zircon-type lutetium orthovanadate | phonons at Γ and the response to a field (r2SCAN) | static permittivity, as AMSET was given it: 11.6 | polar phonon's effective energy: 56 meV
Heusler Co₂MnGa, transition: Curie | r2SCAN linear response | mean-field Curie temperature by linear response: 595 K | Curie-Weiss temperature by linear response: 479 K | magnon bandwidth by linear response: 434 meV
HfTiCu in P4/nmm | Ziman's formula (on r2SCAN's electron-phonon coupling, with PBEsol's spin-orbit correction) | rise of the phonon-limited resistivity with temperature at 300 K: 0.359 % per K
Sc₂SnTe in R3̄m | Ziman's formula (on r2SCAN's electron-phonon coupling, with PBEsol's spin-orbit correction) | rise of the phonon-limited resistivity with temperature at 300 K in r2SCAN, with any correction for spin-orbit coupling: 0.368 % per K
NiAs-type BaO in P63/mmc | HSE06, with r2SCAN's spin-orbit correction | computed band gap in the photodiode: 3.80 eV
Cu₂AlS₃ in Cc | a learned potential, Reuss's bound at 300 K, on a structure that the potential relaxed and DFT didn't | Reuss bulk modulus at 300 K by a learned potential: 82.9 GPa
Bi₂O₂(BO₃) in Cmc2₁ | r2SCAN, for the best-conducting or the mean polarisation (remark: above a zero of ε1 at 1.16 eV that is too damped to count) | energy of the lowest plasmon for the best-conducting or the mean polarisation: 10.89 eV
SrRu2 in Fd-3m | r2SCAN | root-mean-square Fermi velocity: 5.53 10⁵ m/s | plasma frequency along a: 5.64 eV | plasma frequency along b: 5.64 eV | plasma frequency along c: 5.64 eV
MgSn(BO₃)₂ in R3̄ | strained cells' levels (r2SCAN, without spin-orbit coupling) | electrons' deformation potential: 7.2 eV
PbBi₆O₁₂ (213̄4) in R3̄ | r2SCAN (remark: perhaps lowered by a distortion) | surface energy: 0.29 J/m²
Lu11Ge10 in I4/mmm | r2SCAN | density: 9.77 g/cm³ | energy above competing phases: 13 meV/atom | cohesive energy: 4.99 eV/atom | states at Fermi level: 0.33 per eV per atom
Zr₆ZnBi₂ in P6̄2m | r2SCAN | density: 8.36 g/cm³ | energy above competing phases: -44 meV/atom | cohesive energy: 4.88 eV/atom | states at Fermi level: 0.46 per eV per atom
Mn₂CrSbO₆ in P2₁/c | r2SCAN+U | volume: 10.6 Å³ per atom [experiment: volume 10.63 Å³/atom (300 K, diffraction)]
CsAs₃O₈ in C2/c | r2SCAN with the gap of HSE06, with independent particles | highest principal long-wave refractive index: 1.74 | energy of the single oscillator that stands for its dispersion: 11.5 eV
MgCdSn₂P₄ in I4̄ | r2SCAN+rVV10 | density: 4.14 g/cm³ | energy above competing phases: -1 meV/atom | cohesive energy: 3.31 eV/atom
In₃AsSe₃ in Cm | Boltzmann equation in r2SCAN+rVV10 | share of the lattice thermal conductivity that is tunnelling between modes at 300 K by the Boltzmann equation in r2SCAN: 2.76 % | ratio of the best direction's lattice thermal conductivity to the worst's at 300 K by the Boltzmann equation in r2SCAN: 2.33 | lattice thermal conductivity in its worst direction at 300 K by the Boltzmann equation in r2SCAN: 1.56 W/(m K) | mean width of the phonons, as a share of their frequency, at 300 K by the Boltzmann equation in r2SCAN: 1.75 % | mean lattice thermal conductivity at 300 K by the Boltzmann equation in r2SCAN: 2.46 W/(m K) | mean lattice thermal conductivity in r2SCAN with dispersion forces at 300 K in grains of 50 nm: 1.5 W/(m K)
NiRh3 in P63/mmc | r2SCAN | formation energy: 0.03 eV per atom
YMg₂Cr₃S₈ in R3̄m | r2SCAN | volume: 20.2 Å³ per atom
PaSc in R3̄m | r2SCAN+rVV10 | formation energy: 0.14 eV per atom
Ti3MoB4 in Pm | r2SCAN | bulk modulus: 243 GPa
Ba₆Rh₂Ag in P3̄1m | r2SCAN | shear modulus: 7 GPa | Young's modulus: 19 GPa
tin diselenide in P2₁/c | r2SCAN+rVV10 | bulk modulus: 11 GPa
melilite-type Ba₂CuGe₂O₇ | r2SCAN+U, with HSE06's ε∞ | highest vibration at Γ, with the longitudinal shift: 836 cm⁻¹
Cu2ZnGeTeS3 in Cm | HSE06 | least vertical distance from the electrons' band to the next, near its edge, in HSE06, up to 5 eV: 1.22 eV